Si₂GeO₆ (space group C222), +2% biaxial strain in the (010) plane
functional: DFT-PBEsol
conduction-band effective mass: 0.54 m_0

GaB₃N₂P₂ (space group Pmm2)
functional: DFT (LDA)
calculated E_g^dir: 1.395 eV

Sn₂GeSi₇ (space group Cm), -2% biaxial strain in the (010) plane
functional: DFT-PBE
hole effective mass m_h* harmonically averaged over directions: 0.189 m_0
strain energy per atom: 9.778 meV per atom
average of the two in-plane principal stresses (tension taken as positive): -3.369 GPa

Sc₂Te₃ (scandium(III) telluride), 2D sheet, +2% uniaxial strain along a shortest lattice vector
functional: DFT (LDA)
calculated E_g^dir: 0.845 eV

LiAlBr₄ (lithium tetrabromoaluminate), 2D sheet
functional: DFT-HSE06
valence band maximum below the vacuum level: 7.69 eV

Mo₂ReS₆, 2D sheet
functional: MACE-MPA-0 (machine-learned potential)
formation energy: -0.71 eV atom⁻¹

Ti₄WC₅ (space group R3̄m), -1% uniaxial strain along [0001]
functional: SevenNet-0 (machine-learned potential)
strain energy per atom: 0.833 meV per atom
σ (uniaxial, tension positive): -2.586 GPa

AuInSn₂ (space group P3̄m1)
functional: DFT (LDA)
V/N: 24.9 Å^3/atom

Cs₄Au₆S₅ (space group P31m), at 0.5 GPa
functional: DFT-PBEsol
calculated E_g^dir: 2.199 eV

B2 YRh (space group Pm-3m), at 8 GPa
functional: PW91
remark: doubtful
density of states N(E) averaged over approximately E_F ± 0.2 eV: 0.519 states/eV per atom
average Fermi velocity: 4.901 10⁵ m/s

rhombohedral aluminum fluoride
functional: AM05
polycrystalline shear modulus in the Voigt-Reuss-Hill approximation: 53.18 GPa
Hill Young's modulus E_H: 97.64 GPa
elastic modulus C11: 95.02 GPa
elastic modulus C12: -50.81 GPa
elastic modulus C13: 14.83 GPa

CdZnSn₂Sb₄ (space group Aem2)
functional: MACE-MPA-0 (machine-learned potential)
V/N: 34.2 Å^3/atom

PdTi3Ge2Si2 (space group Pm)
functional: DFT-PBEsol
formation energy: -0.44 eV atom⁻¹

PbSi₂ (space group C2/m)
functional: rSCAN
D(E_F): 0.041 states/eV per atom

NaSn₂As₂ (space group R3̄m), +0.75% biaxial strain in the (0001) plane
functional: PET-OMAD-S (machine-learned potential)
V/N: 25.8 Å^3/atom
experimental value: unstrained NaSn2As2 (R-3m): volume 25.55 Å³/atom (diffraction)

Cu2PbNP (space group P4/mmm), at 4 GPa
functional: DFT-PBE
volume strain ε_V: -4.616 %

TiV4Si3 (space group I4/mcm), +1.2% biaxial strain in the (001) plane
functional: DFT (LDA)
V/N: 12.9 Å^3/atom

MgCdZnO₃ (space group P3m1)
functional: DFT-r2SCAN
elastic modulus C33: 231.7 GPa
elastic modulus C44: 25.14 GPa

MoMnN (space group I4̄m2)
functional: MACE-MPA-0 (machine-learned potential)
polycrystalline shear modulus in the Voigt-Reuss-Hill approximation: 95.50 GPa
Hill Young's modulus E_H: 237.9 GPa
elastic modulus C11: 405.7 GPa
elastic modulus C12: 116.0 GPa
elastic modulus C13: 59.98 GPa
elastic modulus C33: 210.0 GPa

CoNi₃Si₄ (space group Pmc2₁)
functional: PBE+D2
density of states N(E) averaged over approximately E_F ± 0.4 eV: 0.308 states/eV per atom

PtZrTiS6, sheet, +3% biaxial strain in its plane
functional: GFN1-xTB (tight binding)
strain energy per atom: 12.69 meV per atom
avg. in-plane σ_2D (tension > 0): 1.776 N/m

AgGeN (space group P6₃mc)
functional: PET-OMat-S (machine-learned potential)
V/N: 14.8 Å^3/atom

Li₂PdBr₄ (lithium tetrabromopalladate(II)) (space group P4/mmm)
functional: PET-OMAD-S (machine-learned potential)
formation energy: -1.02 eV atom⁻¹

wurtzite beryllium oxide, +3% uniaxial strain along [0001]
functional: SevenNet-l3i5 (machine-learned potential)
V/N: 7.1 Å^3/atom
experimental value: unstrained BeO (P63mc): volume 6.90 Å³/atom (diffraction)